Simulation summary

When AuBr (I41/amd) is measured, the volume is 27.85 Å³/atom (diffraction). We ran DFT-PBEsol on AuBr (F-43m) and found that its mean atomic volume is 29 Å³/atom.
We ran DFT-PBE on SrCu2O2 (I4_1/amd) (-0.8% (001) biaxial strain) and found that its mean atomic volume is 15 Å³/atom.
When SrLa2Sn3O9 (P-3m1) (under an applied pressure of 2.5 GPa) is calculated with DFT-PBEsol, the mean atomic volume is 14 Å³/atom.
When RbSb2 (C2/m) is calculated with MACE-MPA-0 (machine-learned potential), the mean atomic volume is 42 Å³/atom.
When ErFe4C4 (P42/nmc) is calculated with DFT-PBE, the mean atomic volume is 9 Å³/atom.
When Ba2FeTaO6 (P4/mmm) (+2.4% uniaxial strain along [100]) is calculated with DFT-PBE (remark: not the ground state), the mean atomic volume is 14 Å³/atom.
Experimentally, CaTiO3 (Pnma) has a volume of 11.17 Å³/atom (diffraction). We ran optB88-vdW on cubic calcium titanium oxide and found that its mean atomic volume is 12 Å³/atom.
In experiments on Si (Fd-3m), the volume is 20.02 Å³/atom (298 K, diffraction). When silicon (Si) is calculated with DFT-r2SCAN, the mean atomic volume is 20 Å³/atom.
When MoRu (P-6m2) (uniaxially strained by -2% along [11-20]) is calculated with DFT-PBEsol, the mean atomic volume is 14 Å³/atom.
We ran PET-MAD-S 1.6 (machine-learned potential) on Ta4CN (P312) (-0.8% (11-20) biaxial strain) and found that its mean atomic volume is 13 Å³/atom.
We ran DFT-r2SCAN on Sn4SiGe5 (Imm2) (+1.5% biaxial strain in the (001) plane) and found that its mean atomic volume is 28 Å³/atom.
When Sc2Ge2Se2S3 (P3m1) (+0.5% (0001) biaxial strain) is calculated with rVV10, the mean atomic volume is 23 Å³/atom.
We ran rev-vdW-DF2 on HgCdSe2 (P3m1) (under an applied pressure of 3 GPa) and found that its mean atomic volume is 29 Å³/atom.
When NaIn3 (Pm-3m) is calculated with rSCAN, the mean atomic volume is 25 Å³/atom.
We ran MACE-MPA-0 (machine-learned potential) on CoPtSSe (P-6m2) (remark: not the ground state) and found that its mean atomic volume is 16 Å³/atom.
When Ge3Ga2Te6 (R3m) is calculated with rev-vdW-DF2, the mean atomic volume is 27 Å³/atom.
When CuGeSSe (Pmn2_1) is calculated with rev-vdW-DF2, the mean atomic volume is 21 Å³/atom.
We ran DFT-PBE on Cd7S5Se2 (R3m) and found that its mean atomic volume is 27 Å³/atom.
We ran DFT-r2SCAN on V2MoRu (Fm-3m) and found that its mean atomic volume is 14 Å³/atom.
When CoPt3Cu3 (Imm2) is calculated with EAM (force field), the mean atomic volume is 13 Å³/atom.
When AlBNP (P-6m2) is calculated with rev-vdW-DF2, the mean atomic volume is 15 Å³/atom.
In experiments on TlI (Pm-3m), the volume is 36.99 Å³/atom (diffraction). When TlI (Fm-3m) is calculated with PET-OMat-S (machine-learned potential), the mean atomic volume is 45 Å³/atom.
We ran DFT (LDA) on PbCd2SeTe2 (Imm2) and found that its mean atomic volume is 35 Å³/atom.
When MnCoNi6 (P4/mmm) (+0.8% (001) biaxial strain) is calculated with SevenNet-0 (machine-learned potential), the mean atomic volume is 11 Å³/atom.
We ran MACE-MPA-0+D3(BJ) (machine-learned potential) on LiInSn2O6 (Pmm2) (-1.5% (001) biaxial strain) and found that its mean atomic volume is 14 Å³/atom.
When Sn3Si7 (R3m) is calculated with PET-OMAD-S (machine-learned potential), the mean atomic volume is 24 Å³/atom.
When TiGe (P6_3/mmc) is calculated with RPBE, the mean atomic volume is 22 Å³/atom.
When Zn8S5Se3 (P3m1) (+2% (0001) biaxial strain) is calculated with PET-MAD-S 1.6 (machine-learned potential), the mean atomic volume is 21 Å³/atom.
We ran DFT-PBEsol on ZrSi2C3 (I-4m2) and found that its mean atomic volume is 12 Å³/atom.
When Ti3Nb2Cu5 (P3m1) is calculated with PET-OMat-S (machine-learned potential), the mean atomic volume is 15 Å³/atom.
We ran PET-MAD-S 1.6 (machine-learned potential) on LuTlTe2 (I4/mcm) and found that its mean atomic volume is 36 Å³/atom.
In the lab, Te (P3121) at ambient pressure shows a volume of 33.94 Å³/atom (diffraction). We ran PBE+D3(BJ) on t-tellurium (under an applied pressure of 4.5 GPa) and found that its mean atomic volume is 29 Å³/atom.